Calculated properties

Measurements on GaN (P63mc) find a volume of 11.52 Å³/atom (diffraction). When GaN [Fmm2] is calculated with rev-vdW-DF2, the volume is 14 Å³/atom. We ran Tersoff (force field) on SiGe [Ama2] (+1.6% [100] uniaxial strain, lateral dimensions fixed) and found that its energy relative to the unstrained cell is 2.814 meV/atom and its uniaxial stress, positive in tension is 2.636 GPa. When TiIr<sub>2</sub>NiSi<sub>4</sub> [Pm] is calculated with DFT (PBE), the lattice constant a is 4.834 Å, the lattice constant b is 3.777 Å, the lattice constant c is 6.317 Å, the density is 8.803 g/cm³, the mean distance to the nearest neighbour is 2.354 Å and the β of the conventional cell is 99.31 °. We ran DFT (PBEsol) on SnGe<sub>2</sub>SiO<sub>8</sub> [C2/m] (+1% strain applied along the [001] axis) and found that its lattice constant a is 8.752 Å, its lattice constant b is 5.859 Å, its lattice constant c is 4.528 Å, its density is 6.009 g/cm³, its mean distance to the nearest neighbour is 1.847 Å and its shortest distance from O to its first shell of neighbours is 1.775 Å. We ran PBE+D3(BJ) on TiPS<sub>3</sub> [R-3] and found that its volume is 18 Å³/atom. When an isolated sheet of PtSSe is calculated with DFT (LDA) (remark: doubtful), the electron affinity is 5.0 eV. We ran DFT (PBE) on PdNi3GeSi3 [Pm] (at 16 GPa) and found that its lattice constant a is 5.221 Å, its lattice constant b is 3.324 Å, its lattice constant c is 5.647 Å, its density is 7.445 g/cm³, its mean distance to the nearest neighbour is 2.288 Å and its shortest distance from Pd to its first shell of neighbours is 2.332 Å. When WMoNbO<sub>9</sub> [P4mm] (constrained to the WMoIrO<sub>9</sub> lattice) is calculated with DFT (PBE), the density of states within about 0.4 eV of the Fermi level is 0.318 states/eV per atom. We ran DFT (PBEsol) on ordered Ba0.5Sr0.5HfO3 [P4/mmm] (under biaxial strain of -0.8% in the (110) plane) and found that its strain normal to the (110) plane is 0.369 %. When WSiC<sub>2</sub> [P3m1] is calculated with PET-OMat-S (machine-learned potential), the elastic constant C44 is 42.25 GPa. When Sc<sub>2</sub>F<sub>3</sub>Br<sub>3</sub> [R3] is calculated with SevenNet-0+D3(BJ) (machine-learned potential), the lowest optical phonon at the zone centre (negative if imaginary) is 57.26 cm⁻¹. We ran hybrid DFT (HSE06) on half-Heusler TiPtGe [F-43m] (+0.5% isotropic strain within the (111) plane) and found that its calculated band gap is 1.6 eV. We ran vdW-DF-cx on WMo [Cmmm] and found that its density of states at the Fermi level is 0.525 states/eV per atom and its mean Fermi velocity is 8.161 10⁵ m/s. We ran HSE06@PBE on HfZr<sub>3</sub>O<sub>8</sub> [P-42m] (ε<sub>biax</sub> = +2% in the (001) plane, all other strains zero) and found that its calculated smallest direct gap is 5.932 eV. In the lab, unstrained SnTe (Fm-3m) shows a density of 6.5 g/cm³. We ran DFT (PBEsol) on rock salt SnTe (+1% isotropic strain within the (110) plane) and found that its density is 6.534 g/cm³, its mean distance to the nearest neighbour is 3.143 Å, its shortest distance from Sn to its first shell of neighbours is 3.143 Å, its longest distance from Sn to its first shell of neighbours is 3.169 Å and its strain normal to the (110) plane is -0.687 %. Measurements on Ti (P63/mmc) find a volume of 17.64 Å³/atom (diffraction). We ran WC on hexagonal close-packed Ti and found that its volume is 17 Å³/atom.